At the r²SCAN level, CoPt8 in I4/mmm (at a pressure of 15 GPa) shows a spin polarisation in the vicinity of the Fermi level of -18.45 %. According to r²SCAN, BePb2SSe2 in P-3m1 has a calculated density of 7.299 g/cc, a mean nearest-neighbour (NN) spacing of 2.770 Å, a lattice parameter a of 3.963 Å, a unit-cell parameter c of 10.26 Å and a Be-site bond length averaged over the 6 nearest neighbours of 2.613 Å. According to rVV10, ordered NiTe0.25S0.75 in Pm (uniaxial [100] strain of +0.75%) has a cell volume per atom of 18.0 A^3/atom. According to WC, LiNbOsPb in F-43m has an effective mass of electrons of 0.41 m0. According to optB86b-vdW, Na2Hf2O5 in C2/m has a calculated minimum direct energy gap of 3.548 eV. According to r²SCAN+rVV10, Mg3Rh2Cu in Cmmm has a calculated electronic band gap of 0.00 eV. At the PET-OMat-S (machine-learned potential) level, VTiSiC3 in P3m1 (at a pressure of 3 GPa) shows a cell volume per atom of 11.6 A^3/atom. At the HSE12s level, RbLiMg3O4 in Cm (in the unit cell of RbLiCd3O4) shows a calculated minimum direct energy gap of 4.391 eV. At the BEEF-vdW level, Ga3Al2BP6 in P3m1 shows a transverse elastic wave velocity in the polycrystal of 4.014 km s⁻¹ and a θ_D from elastic constants of 493.0 K. At the SOGGA level, BaCaF2 in R-3m shows a lowest zone-centre optic mode frequency (negative when imaginary) of 106.0 cm-1. According to GGA-PBEsol, ZnTlAlSe3Te in P1 (-1.5% equibiaxial strain in (001), other strain components zero) has an E_strain of 3.499 meV atom⁻¹ and a mean in-plane stress σ_∥ (positive = tensile) of -1.447 GPa. At the r²SCAN level, Ca2Zn3S4Se in I-4m2 shows a cell volume per atom of 24.2 A^3/atom. According to vdW-DF3-opt2, Al5C3N in P63mc (+0.5% uniaxial strain along [11-20]) has a cell volume per atom of 11.5 A^3/atom. As measured, unstrained Al5C3N (P63mc) has a volume of 11.22 Å³/atom (diffraction). At the r²SCAN+D3(BJ) level, SiCl4 in I-42m shows a cell volume per atom of 28.4 A^3/atom. According to r²SCAN, Ti3Cu3SiGe2 in P-62m (in the unit cell of Sc3Cu3SiGe2) has a mean nearest-neighbour (NN) spacing of 2.567 Å and a Ti-site bond length averaged over the 15 nearest neighbours of 3.028 Å. At the optB86b-vdW level, FeCo2PdN in P4/mmm (sheared by +2.25% between the [110] and [001] axes) shows a DOS near E_F (about ±0.2 eV) of 0.948 states/eV per atom, a spin polarisation in the vicinity of the Fermi level of -60.40 %, a max. atomic spin moment m_s of 2.644 Bohr magnetons, an E_strain of 1.403 meV atom⁻¹ and a shear component of the stress tensor of 1.824 GPa.